Simulation summary

| Compound | Space group | Case | experimental value | Theory | Remark | Result |
|---|---|---|---|---|---|---|
| ordered Ge0.8Si0.2 | I-4m2 | bismuth substituting for silicon, 1 in 6 | undoped Ge0.8Si0.2 (diamond, random alloy, Fd-3m): band gap = 0.85 eV (300 K) | DFT-r2SCAN | - | computed widest gap near the Fermi level 0.429 eV; computed gap between filled and empty levels 0.000 eV |
| ordered CdS0.25Se0.25Te0.5 | R3m | - | - | DFT-r2SCAN | - | volume 31.1 Å³ per atom |
| SnSi4CGe4 | Cm | neutral germanium vacancy defect (site 1 of 4), 30-atom cell, from the pure elements | - | vdW-DF-cx | doubtful: it includes the strain energy of another functional's geometry | formation energy 0.73 eV |
| GeTiO3 | R-3 | - | - | DFT (LDA) | doubtful: it includes the strain energy of another functional's geometry | formation energy -2.55 eV per atom |
| indium telluride In2Te3 | Immm | neutral tellurium vacancy defect (site 4 of 4), 30-atom cell, In-rich | - | PET-MAD-S 1.6 (machine-learned potential) | - | formation energy -1.12 eV |
| lanthanum magnesium silicide LaMg4Si3 | P4/mmm | neutral silicon vacancy defect (8-fold site), 32-atom cell | - | DFT-PBEsol | - | mean outward shift of the defect site's first shell of neighbours -0.094 Å; largest shift of a host atom 0.094 Å |
| SiGe5 | I-4m2 | (100)-oriented surface, 4.0 Å film, hydrogen-capped | - | HSE06@PBE | - | computed smallest direct gap 2.732 eV |
| In | I4/mmm | - | volume = 26.14 Å³/atom (diffraction) | DFT-r2SCAN | - | volume 26.3 Å³ per atom |